rhombohedral Y₂CdP₂Br₂ (R3m), +1.5% biaxial strain in the (0001) plane, other dimensions held by PET-MAD-S 1.6 (machine-learned potential) => E_strain 4.351 meV atom⁻¹, average in-plane stress (tensile positive) 1.540 GPa
PbSnO2 (Cmc21), at 4.5 GPa by r²SCAN+rVV10 => harmonic mean of the directional hole effective masses 1.151 m₀
rhombohedral Ta₃V₃GaGe (R3), +1.5% biaxial strain in the (10-10) plane by revPBE => DOS within ~0.2 eV of EF 1.448 states/eV per atom
trigonal AgCuAl₂ (P3m1) by PBEsol => lowest q = 0 optical phonon frequency ν_opt (minus sign if imaginary) 76.11 cm⁻¹
rhombohedral HfSi₅N₈ (R3̄m) by PBEsol => computed lowest direct bandgap 1.744 eV
rhombohedral Co₃Ir₂Si₁₀ (R3̄m) by PET-OMat-S (machine-learned potential) (remark: without LO-TO splitting) => highest optical phonon frequency at Γ 357 cm⁻¹
trigonal ordered SnSe₀.₂₅Te₁.₇₅ (P3m1) by rev-vdW-DF2 => crystallographic density Dx 6.490 g/cm^3, mean nearest-neighbor separation 3.041 angstrom, a 4.138 angstrom, lattice parameter c 24.96 angstrom, average Sn-site bond length (6 nearest neighbors) 3.068 angstrom
CoNi3Si8 (Pmmm), +2% biaxial strain in the (001) plane by r2SCAN => DOS within ~0.4 eV of EF 0.174 states/eV per atom, E_strain 9.741 meV atom⁻¹, average in-plane stress (tensile positive) 5.925 GPa
matlockite-type SrFCl (P4/nmm), -1.5% uniaxial strain along [100] by PBEsol => average electron effective mass 0.54 m₀
SiGe (R-3m) by PET-MAD-S 1.6 (machine-learned potential) => lowest q = 0 optical phonon frequency ν_opt (minus sign if imaginary) 80.90 cm⁻¹
tetragonal lutetium niobate (P4̄m2) by PBE => formation energy -3.00 eV atom⁻¹
rock salt zirconium carbide by MACE-MPA-0 (machine-learned potential) => Voigt–Reuss–Hill shear modulus 187.9 GPa, polycrystalline Young's modulus (Hill) 459.8 GPa, stiffness matrix element C11 528.4 GPa, stiffness matrix element C12 151.6 GPa, stiffness matrix element C44 187.5 GPa, Poisson's ratio (Hill) 0.224; vs experiment: shear modulus = 168 GPa (average shear modulus), Young's modulus = 400 GPa (298 K), C11 = 470 GPa (roughly, at room temperature, from phonon dispersion curves), C12 = 100 GPa (roughly, at room temperature, from phonon dispersion curves), C44 = 159.3 GPa (rock salt, single crystal), Poisson's ratio = 0.196 (cubic, 293 K, polycrystal average from single-crystal data)
fcc nickel by rSCAN => DOS within ~0.2 eV of EF 1.290 states/eV per atom, average band velocity magnitude at EF 3.416 10⁵ m/s, spin polarization P close to the Fermi level -77.66 %, maximum site-projected spin moment 0.735 Bohr magnetons; vs experiment: ordered moment = 0.62 μB (for Ni, neutron scattering)
BaCaSn2O6 (P4/mmm) by r2SCAN => average electron effective mass 0.22 m₀
monoclinic In₃GaP₂As₂ (Cm), -0.8% biaxial strain in the (010) plane by PBE => E_strain 1.219 meV atom⁻¹, average in-plane stress (tensile positive) -0.895 GPa
monoclinic Ta₃Nb₄VN₈ (Cm), +2.4% biaxial strain in the (001) plane by PBEsol => average volume per atom 10.8 Å³ per atom
trigonal ordered HgS₀.₅Se₀.₅ (P3m1), -3% biaxial strain in the (0001) plane, other dimensions held by SevenNet-0 (machine-learned potential) (remark: without LO-TO splitting) => highest optical phonon frequency at Γ 249 cm⁻¹
tetragonal cesium superoxide, -1% biaxial strain in the (001) plane by PBEsol => lowest q = 0 optical phonon frequency ν_opt (minus sign if imaginary) 137.8 cm⁻¹
cubic rubidium aluminate (Fd3̄m), +1.6% biaxial strain in the (111) plane by PBEsol (remark: doubtful) => harmonic mean of the directional hole effective masses 1.490 m₀
hexagonal Mo₃ReS₄Se₄ (P6̄m2) by PBE+D3(BJ) => a 3.228 angstrom, lattice parameter c 24.54 angstrom, crystallographic density Dx 6.884 g/cm^3, mean nearest-neighbor separation 2.451 angstrom, d_min(S–first shell) 2.390 angstrom, distance from sulfur to the furthest atom in its first coordination sphere 2.410 angstrom
hexagonal RbVCl₃ (P6₃/mmc) by LDA (VWN) => maximum site-projected spin moment 2.063 Bohr magnetons; vs experiment: ordered moment = 2.3 μB (for V, extrapolated to 0 K)
trigonal MgGe₂ZrO₅ (P3m1), -0.75% biaxial strain in the (0001) plane by r²SCAN+rVV10 => average electron effective mass 0.67 m₀
rhombohedral magnesium silicon nitride (R3m) by MACE-MPA-0 (machine-learned potential) => compression modulus 141 GPa; vs experiment: MgSiN2 (Pna21): bulk modulus = 184 GPa (powder)
orthorhombic ScPb₂NbO₆ (Amm2), -2% biaxial strain in the (001) plane by WC => computed lowest direct bandgap 2.628 eV; vs experiment: unstrained ScPb2NbO6 (alloy, Pm-3m): band gap = 3.2 eV (optical absorption edge)